Simulation summary

compound & symmetry & method & average volume per atom [Å³/atom] & experimental value \\
\hline
KAsF6 & R-3 & r2SCAN meta-GGA & 13.8 & volume = 14.17 Å³/atom (291 K, diffraction) \\